First-principles data

Cu2SnS3 in Cc, (010) surface, 11.3 Å film; DFT-PBE; E_vac − E_VBM: 4.79 eV [experiment: Cu2SnS3 (Cc): ionisation energy 5.18 eV (powder, photoemission yield spectroscopy)]
Ga₃AsSb₂ in No. 44, (010) slab, 19.0 Å thick; DFT-PBEsol; E_vac − E_VBM: 4.54 eV
cubic Ag₂O, (111) slab, 8.3 Å thick; DFT-HSE06; E_vac − E_VBM: 5.83 eV
alpha-AlLiO₂, (112̄0) slab, 5.7 Å thick; DFT-PBE; E_vac − E_VBM: 6.00 eV